formula	case	method	volume per atom [Å^3/atom]	measured
hexagonal cadmium monosulfide	-1.2% biaxial strain in the (0001) plane	Stillinger-Weber (force field)	24.4	unstrained CdS (P63mc): volume 25.12 Å³/atom (diffraction)